At the DFT-HSE06 level, AlZn$_2$O$_2$N (Cmc2$_1$) shows a computed E$_g$ (direct) of 3.31 eV and a computed E$_g$ (with SOC) of 3.30 eV.

At the DFT-HSE06 level, CaRbAs (P4/nmm) shows a computed E$_g$ (direct) of 2.32 eV and a computed E$_g$ (with SOC) of 2.10 eV.

At the DFT-HSE06 level, BeC$_4$O$_4$·4H$_2$O (Cmcm) shows a computed E$_g$ (direct) of 4.67 eV and a computed E$_g$ (with SOC) of 4.61 eV.

At the DFT-HSE06 level, C$_{34}$H$_{22}$F$_4$ (P$\bar{1}$) shows a computed E$_g$ (direct) of 2.86 eV and a computed E$_g$ (with SOC) of 2.74 eV.

According to DFT-HSE06, Ca$_2$OBrF (C2/m) has a computed E$_g$ (direct) of 5.26 eV and a computed E$_g$ (with SOC) of 5.16 eV.

According to DFT-r2SCAN, Cu$_5$Ca$_4$O$_{10}$ (Cmme) has a computed E$_g$ (direct) of 0.34 eV.

According to DFT-HSE06, MnBaP$_2$S$_8$ (P$\bar{3}$) has a computed E$_g$ (direct) of 0.91 eV.

According to DFT-HSE06, LuLiCs$_2$Cl$_6$ (Fm$\bar{3}$m) has a computed E$_g$ (direct) of 6.72 eV and a computed E$_g$ (with SOC) of 6.64 eV.

At the DFT-HSE06 level, CdCl2 (P-3m1) shows a computed E$_g$ (direct) of 5.13 eV and a computed E$_g$ (with SOC) of 4.98 eV. As measured, CdCl2 (R-3m) has a band gap of 6.4 eV (single crystal, near-normal-incidence reflectance).

At the DFT-HSE06 level, C$_{10}$H$_{14}$Cl$_2$N$_2$O$_2$Pd (P$\bar{1}$) shows a computed E$_g$ (direct) of 4.04 eV and a computed E$_g$ (with SOC) of 3.96 eV.

According to DFT-HSE06, Rh$_2$CoK$_3$Se$_6$ (C2/m) has a computed E$_g$ (direct) of 1.96 eV and a computed E$_g$ (with SOC) of 1.71 eV.

At the r²SCAN+rVV10 level, Ga2RhC4O4Cl7 (P-1) shows a computed E$_g$ (direct) of 2.30 eV.

According to GW (G₀W₀@r²SCAN), cubic SrTiO3 (Pm-3m) has a computed E$_g$ (direct) of 3.98 eV, a spectral weight of the quasiparticle peak at the VBM of 0.74, a quasi-particle pole strength at the conduction band bottom of 0.75, a computed E$_g$ (with SOC) of 3.56 eV and a computed SOC-corrected minimum direct gap of 3.95 eV. Experimentally, it has a smallest direct gap of 3.75 eV (cubic perovskite, Γ-Γ) and a band gap of 3.2 eV (powder, photoelectrochemical photocurrent spectrum).

At the DFT-r2SCAN level, IrAl$_2$In$_2$Ba$_5$O$_{13}$Cl (P6$_3$/mmc) shows a computed E$_g$ (direct) of 0.59 eV and a computed E$_g$ (with SOC) of 0.32 eV.

According to DFT-HSE06, MgNa$_2$S$_2$ (Ibam) has a computed E$_g$ (direct) of 3.81 eV and a computed E$_g$ (with SOC) of 3.81 eV.

According to r²SCAN+U, U$_2$RbO$_6$ (Imma) has a computed E$_g$ (direct) of 1.46 eV and a computed E$_g$ (with SOC) of 1.13 eV.